Q: What does SevenNet-l3i5 (machine-learned potential) give for FeAl in Pm-3m?
A: The average volume per atom is 11.8 A^3/atom.
When it is measured, the volume is 12.32 Å³/atom (diffraction).

Q: What does PET-OMat-S (machine-learned potential) give for orthorhombic ordered CdSe0.75Te0.25 in Pmm2?
A: The average volume per atom is 31.4 A^3/atom.

Q: What does DFT (PBEsol) give for cubic Nb3TiC4 in Pm-3m?
A: The average volume per atom is 10.8 A^3/atom.

Task: estimate the rev-vdW-DF2 result for monoclinic As2Se3 in C2/m.
Answer: average volume per atom 24.3 A^3/atom
Experimentally, it has a volume of 23.13 Å³/atom (diffraction).

Q: What does DFT (PBE) give for orthorhombic ZnTlY3As2P2 in Cmm2?
A: The average volume per atom is 31.4 A^3/atom.

Q: What does DFT (r2SCAN) give for tetragonal CdPbCs2Br6 in P4/mmm?
A: The average volume per atom is 38.1 A^3/atom.

Task: estimate the DFT (PBEsol) result for monoclinic Te2GeO6 in P21/c.
Answer: average volume per atom 14.7 A^3/atom
As measured, it has a volume of 14.81 Å³/atom (293 K, diffraction).

Q: What does DFT (PBEsol) give for hcp Y in P63/mmc?
A: The average volume per atom is 31.2 A^3/atom.
Experimentally, it has a volume of 33.01 Å³/atom (diffraction).